Calculated properties

- Pm$_2$Y$_2$O$_5$Se (P$\bar{3}$m1): HSE (remark: 4f levels left out) calculated least direct gap 3.52 eV, calculated band gap with spin-orbit coupling 3.05 eV
- KGe3P3 (C2/m): HSE calculated least direct gap 1.43 eV
- Cs$_2$Mg$_2$(NH$_2$)Br$_5$ (Amm2): HSE calculated least direct gap 5.27 eV, calculated band gap with spin-orbit coupling 5.19 eV
- Ba7Ge2S6 (Imm2): r2SCANh calculated least direct gap 1.89 eV, calculated band gap with spin-orbit coupling 1.57 eV, density 4.33 g/cm³, energy above competing phases 81 meV/atom
- GdScS$_3$ (Pnma): HSE calculated least direct gap 2.90 eV [expt.: band gap 2.1 eV (optical band gap)]
- GeSb$_2$O$_6$ (P312): HSE calculated least direct gap 3.25 eV
- RaZrO$_3$ (Pm$\bar{3}$m): HSE calculated least direct gap 4.85 eV
- CsAl2Ti2F15 (C2): HSE calculated least direct gap 7.17 eV
- Ba$_{12}$Al$_{14}$O$_{33}$ (P1): HSE calculated least direct gap 4.17 eV, calculated band gap with spin-orbit coupling 4.17 eV
- K$_2$Na$_2$BaSrO$_4$ (P$\bar{3}$m1): HSE calculated least direct gap 2.85 eV, calculated band gap with spin-orbit coupling 2.78 eV
- Ba$_{22}$PbHgW$_8$O$_{48}$ (P$\bar{1}$): r2SCANh calculated least direct gap 3.57 eV, calculated band gap with spin-orbit coupling 3.49 eV, density 7.26 g/cm³, energy above competing phases 41 meV/atom
- RbAc4Sb3S2 (R3m): HSE calculated least direct gap 1.04 eV, calculated band gap with spin-orbit coupling 0.35 eV
- Cu9O8(O2) (P-1): r2SCAN+U+rVV10 calculated least direct gap 1.36 eV
- BaBi$_2$Se$_4$ (R$\bar{3}$m): HSE calculated least direct gap 1.13 eV
- Hf$_2$Os$_4$AlSb (P4/mmm): HSE calculated least direct gap 1.28 eV, calculated band gap with spin-orbit coupling 0.74 eV
- AgCuBeSiTe$_4$ (I$\bar{4}$): HSE calculated least direct gap 2.06 eV, calculated band gap with spin-orbit coupling 1.54 eV
- NaSbO2(OH)2 (C2/c): HSE calculated least direct gap 4.92 eV
- wurtzite ZnS (P63mc): HSE calculated least direct gap 3.35 eV, density 4.05 g/cm³, energy above competing phases -602 meV/atom [expt.: band gap 3.91 eV (2H, 2 K, gap at Gamma), density 4.09 g/cm³ (wurtzite 2H, X-ray density)]
- ZnBeTe2 (Pna21): HSE calculated least direct gap 2.74 eV, calculated band gap with spin-orbit coupling 2.43 eV, density 5.38 g/cm³, energy above competing phases 14 meV/atom
- MgZn$_2$Al$_2$Te$_6$ (C2): HSE calculated least direct gap 2.51 eV
- Rb3Er2SbS6 (C2/m): HSE (remark: 4f levels left out) calculated least direct gap 3.41 eV, calculated band gap with spin-orbit coupling 3.08 eV
- K$_2$NaAs (P6$_3$/mmc): HSE calculated least direct gap 0.72 eV, calculated band gap with spin-orbit coupling 0.64 eV, density 2.24 g/cm³, energy above competing phases -18 meV/atom
- Al2TeSe2 (I41md): HSE calculated least direct gap 3.40 eV, calculated band gap with spin-orbit coupling 3.14 eV
- Li$_2$MgHf$_2$N$_4$ (P6$_3$/mmc): HSE calculated least direct gap 3.23 eV, calculated band gap with spin-orbit coupling 2.46 eV